DFT results

| crystal | symmetry | system | theory | result |
|---|---|---|---|---|
| Mn2Ga3 | #83 | face: (0 0 1) | r²SCAN | minimum surface energy among terminations of the (001) plane 1.00 J/m² |
| corundum-type Mg4Ta2O9 | P-3c1 | - | r²SCAN (on a learned potential's structures, which DFT didn't relax again where its forces were small, with any size correction from that potential's own relaxations) | interstitial H migration barrier along the lowest-energy path 0.527 eV |
| ScAu4 | #87 | hydrogen at an interstitial site | r²SCAN | Δμ_tot of the cell upon incorporation of a single H atom 0.00 Bohr magnetons |
| Ni5B2 | #15 | pH: 3 | a Pourbaix diagram (r²SCAN, with tabulated energies of ions and oxides) | ΔG_pbx (pH 3, 0 V) 0.94 eV/atom; proportion of atoms other than O and H forming aqueous or gaseous species at 0 V and pH 3 100 %; volume of oxygen-bearing solid decomposition products relative to the original volume at 0 V and pH 3 0.0 |